Simulation summary

## ScNiGa2 in Cmcm
r2SCAN+rVV10 results
cell volume per atom: 15.1 Å3/atom
expt.: volume = 15.59 Å³/atom (diffraction)

## Co4Pt6Ni2CuAu3 in P1
PBEsol results
cell volume per atom: 13.6 Å3/atom